DFT results

Compound; Symmetry; System; Theory; Remark; Result; experiment
trigonal CsLiGeF₆; P312; -; HISS; -; wavenumber of the lowest-lying optical phonon at the Brillouin zone centre (negative if imaginary) 49.06 cm^-1; -
AlGe2Sb; I-42d; -; r2SCAN; -; hole effective mass (harmonic mean over directions) 0.089 m0; -
tetragonal CsRbSe; P4/nmm; -; PET-OMAD-S (machine-learned potential); -; E_form -1.1 eV/atom; -
orthorhombic ordered InP₀.₂As₀.₈; Imm2; -; HISS+SOC; -; "calculated Eg (direct) 0.878 eV; hole effective mass (harmonic mean over directions) 0.111 m0"; -
orthorhombic LaLuIr₄B₄N₂; Cmmm; -; HISS; doubtful: the cell and its end members may not have kept one structure; mixing energy relative to LaIr₂B₂N and LuIr₂B₂N in the I4/mmm structure 7.631 meV per atom; -
trigonal Eu₂O₂Se; P-3m1; uniaxial strain ∥ [11-20]: -1%; r2SCAN; -; magnetization M 2.4 μB per atom; -
orthorhombic La₂In₂O₂Se₃S; Pmc2₁; -; HSE06; without LO-TO splitting; top zone-centre optical mode 564 cm^-1; -
hexagonal BaGeP; P-6m2; -; r2SCAN; -; E_form -0.7 eV/atom; -
orthorhombic Pt₅Pb; Cmmm; lattice fixed to that of Pt₅Ga; r2SCAN; -; N(E) within ~0.2 eV of EF 0.799 states/eV per atom; -
orthorhombic CaAuAg; Imm2; -; OFR2; -; E_form -0.5 eV/atom; -
tetragonal ScInAl₂N₄; P-4m2; +0.8% (001) biaxial strain; HSE06; -; calculated VBM–CBM gap 3.1 eV; -
Na2Li2Cl3Br; P4/mmm; -; LDA; -; "average ε∞ 2.888; directionally averaged long-wavelength refractive index 1.700; ne − no -0.001"; -
tetragonal Hf₂MoAu; P4/mmm; -; PBEsol; -; "N(E) within ~0.2 eV of EF 0.751 states/eV per atom; Fermi velocity averaged over the Fermi surface 4.243 10⁵ m/s"; -
trigonal Hf₂TiRh₉; P-3m1; -; r2SCAN+SOC; -; V/N 15 Å³ per atom; -
SnHgSe2; R3m; -; PBEsol; -; "C44 3.01 GPa; ν_VRH 0.414"; -
orthorhombic SnHfSi₂O₈; Cmm2; lattice fixed to that of SnGeSi₂O₈; r2SCAN; -; "mean nearest-neighbour distance 1.787 Å; avg. NN distance at the Hf site (6 neighbors) 2.001 Å"; -
monoclinic InGaSe₂I₂; Cm; -; rVV10; -; bulk elastic modulus 18 GPa; -
orthorhombic BaCa₂ZnO₄; Cmmm; -; HISS; -; calculated VBM–CBM gap 4.3 eV; -
hexagonal titanium monoxide (TiO); P-62m; -; v2-sregTM; -; N(E) within ~0.2 eV of EF 0.125 states/eV per atom; -
InGaP2; Cmmm; -; r2SCAN+D3(BJ); without LO-TO splitting; top zone-centre optical mode 386 cm^-1; InGaP2 (alloy, F-43m): highest zone-centre phonon 372 cm⁻¹ (infrared transmission)
tetragonal LaCo₂B₂; I4/mmm; ε_biax = -3% in the (001) plane, all other strains zero; MACE-MPA-0 (machine-learned potential); without LO-TO splitting; top zone-centre optical mode 583 cm^-1; -
monoclinic YSc₅Se₃S₃; Cm; -; PBEsol; -; "N(E) within ~0.4 eV of EF 0.323 states/eV per atom; G_VRH 60.17 GPa; Young's modulus (Voigt–Reuss–Hill average) 149.9 GPa; frequency of the highest optical mode at Γ in the computed cell 366.2 cm^-1; mixing energy relative to Sc₂SeS and Y₂SeS in the R3m structure 18.46 meV per atom; ν_VRH 0.246"; -
hexagonal TiWRuC; P-6m2; -; PBEsol; -; "wavenumber of the lowest-lying optical phonon at the Brillouin zone centre (negative if imaginary) 55.97 cm^-1; phonon contribution to the basal-plane electrical resistivity at room temperature 24.51 μΩ cm; 300 K lattice-scattering resistivity along c 105.9 μΩ cm; electron-phonon coupling constant λ 0.493; electronic MFP λe (T = 300 K) 4.218 nm"; -
tetragonal ZrTiGe₂Te₂; P4mm; -; HSE06; -; "G_VRH 70.42 GPa; Young's modulus (Voigt–Reuss–Hill average) 171.2 GPa; C11 184.5 GPa; C12 68.98 GPa; C13 57.92 GPa; C33 165.9 GPa"; -